Within HSE03, a nanosheet of Hf$_3$SnSSe$_7$ is found to have a calculated smallest direct gap of 1.341 eV. Within HSEsol, LaScO3 [P3m1] (on the lattice of LaLuO3) is found to have a calculated smallest direct gap of 5.105 eV. When unstrained LaScO3 (Pnma) is measured, the band gap is 6.0 eV (onset of optical conductivity).